DFT results

- LiSrPuCl6 (P-31c): DFT-HSE06 calculated min. direct gap 3.68 eV
- Ni4PdPt3 (P4/mmm): DFT-r2SCAN nickel 3d occupation number per atom 8.7, E_F-referenced center of mass of the occupied Ni 3d partial DOS -1.87 eV, palladium 4d occupation number per atom 9.3, E_F-referenced center of mass of the occupied Pd 4d partial DOS -3.12 eV, platinum 5d occupation number per atom 9.0, E_F-referenced center of mass of the occupied Pt 5d partial DOS -3.52 eV
- Rb2Y2TiSe6 (C2/m): r²SCAN+rVV10 E_form -1.8 eV/atom
- Fe2ZnC (R3m): DFT-r2SCAN CIELAB lightness 76, a* (CIELAB colour) 3, b* value 3, C*_ab 5
- RhNb4S8 (P6_3/mmc): DFT-r2SCAN density of states at the Fermi level 0.33 per eV per atom
- Na2MgGeCl6 (R3): DFT-r2SCAN m_e* 1.10 m₀
- LaAg3F6 (P2_1/c): DFT-r2SCAN splitting of the top two valence bands 0.00 eV
- BaCu2As2 (P4/nmm): DFT-r2SCAN Ba 5d contribution to N(E_F) in states per eV per Ba atom 0.16, Cu 3d contribution to N(E_F) in states per eV per Cu atom 0.21, As 4s contribution to N(E_F) in states per eV per As atom 0.025, As 4p contribution to N(E_F) in states per eV per As atom 0.51
- PbGaO2Cl (P2_1/m): r²SCAN+rVV10 electric field gradient V_zz at Pb 27.1 ×10²¹ V/m², η_Q(Pb) 0.59, electric field gradient V_zz at Ga -9.08 ×10²¹ V/m², η_Q(Ga) 0.51, magnitude of the Ga quadrupole coupling constant 37.6 MHz, highest nuclear quadrupole resonance frequency of gallium 19.6 MHz
- Heusler ScCu2In (Fm-3m): DFT-r2SCAN average Bader volume per Sc atom 11.0 Å3, average Bader volume per Cu atom 16.6 Å3, average Bader volume per In atom 20.1 Å3
- PtHg4Cl2 (I4/mmm): r²SCAN+rVV10 E_form -0.4 eV/atom
- C26H24Cl2N8NiO10S2 (P-1): r²SCAN+rVV10 shifted to the HSE06 gap n (λ = 589 nm, E at 46° to c) 1.54, RI at 589 nm (vibration direction 51° from b) 1.88, n (λ = 589 nm, E at 47° to c) 2.08
- Ag2CoCr2S6 (C2/m): DFT-r2SCAN rigidity modulus 18.4 GPa, Young's modulus E 50.3 GPa, Poisson's ratio (μ) 0.36, mass per unit volume 4.44 g/cm^3, B 55.1 GPa, universal anisotropy index A^U 15
- MgPd4Ag4 (I4/mmm): DFT-r2SCAN rigidity modulus 44.4 GPa, Young's modulus E 120 GPa, Poisson's ratio (μ) 0.35, mass per unit volume 10.1 g/cm^3, B 129 GPa, universal anisotropy index A^U 1.0
- NiZrSnS3 (Cmcm): r²SCAN+rVV10 Pugh's ratio B/G 1.44, longitudinal sound velocity 3.90 km s⁻¹, transverse sound velocity 2.34 km s⁻¹, mean sound velocity v_m 2.59 km s⁻¹, Debye temperature θ_D 286 K, minimum phonon thermal conductivity 0.66 W m⁻¹ K⁻¹
- SrSnO3 (P21/m): DFT-r2SCAN m_h* (∥ b) 1.8 m₀, effective mass of holes at 7° to the a-axis 3.4 m₀, hole effective mass at 7° from the c* axis 7.1 m₀
- Mg3CrBr8 (C2/m): r²SCAN+U+rVV10 calculated bandgap 1.1 eV
- Ba6SbSe4 (Cmcm): r²SCAN+rVV10 E_form -2.0 eV/atom
- Na3Tl3SrI8 (R-3m): r²SCAN+rVV10 average Bader volume per Na atom 10.3 Å3, average Bader volume per Tl atom 33.6 Å3, average Bader volume per Sr atom 20.4 Å3, average Bader volume per I atom 54.1 Å3
- MgInGa2 (P4/mmm): DFT-r2SCAN bulk modulus K 53 GPa
- V5RhGe2 (P-4m2): DFT-r2SCAN spectral extent of optical hyperbolicity 0.00 eV, average interband contribution to Im(ε) in the 800–2500 nm range 51
- C18H10BrFNNiS10 (P1): r²SCAN+rVV10 volume per atom 14 Å3/atom; vs measured: volume 14.88 Å³/atom (296 K, diffraction)
- C9H16O5S (P2_1): r²SCAN+rVV10 sulfur 3p occupation number per atom 4.3, occupied S 3p band center relative to the valence band maximum -1.99 eV
- Bi2MgZrO6 (R3): DFT-r2SCAN nearest-neighbour Zr–O distance 2.03 Å, nearest-neighbour Mg–O distance 2.07 Å, nearest-neighbour Bi–O distance 2.24 Å
- Sr2SnGeSe5 (Cmc2_1): r²SCAN+rVV10 volume per atom 27 Å3/atom
- anatase-type SnO2 (I41/amd): r²SCAN with spin–orbit coupling r2SCAN+SOC band gap 2.33 eV; vs measured: SnO2 (phase not stated): band gap 3.5 eV (before swift heavy ion irradiation)
- FeAuSb4 (P2_1/c): DFT-r2SCAN E_form 0.0 eV/atom
- La2Sc2CSb2 (I4/mmm): DFT-r2SCAN E_form -1.2 eV/atom
- Sc5RhCu4 (P4/mmm): DFT-r2SCAN scandium 3d occupation number per atom 1.9, E_F-referenced center of mass of the occupied Sc 3d partial DOS -2.06 eV, rhodium 4d occupation number per atom 8.4, E_F-referenced center of mass of the occupied Rh 4d partial DOS -2.92 eV, copper 3d occupation number per atom 9.7, E_F-referenced center of mass of the occupied Cu 3d partial DOS -3.37 eV
- Ca2YPd3 (Cmmm): DFT-r2SCAN interband imaginary permittivity ε″ at 3 eV 5.5, interband imaginary permittivity ε″ at 5 eV 5.8
- Bi4GeTe7 (P-3m1): r²SCAN+rVV10 splitting of the top two valence bands 0.06 eV
- Tl2InNpI6 (R3): r²SCAN+U fully spin-polarised energy range at the top of the valence band 0.24 eV, spin splitting between the conduction band edges 0.68 eV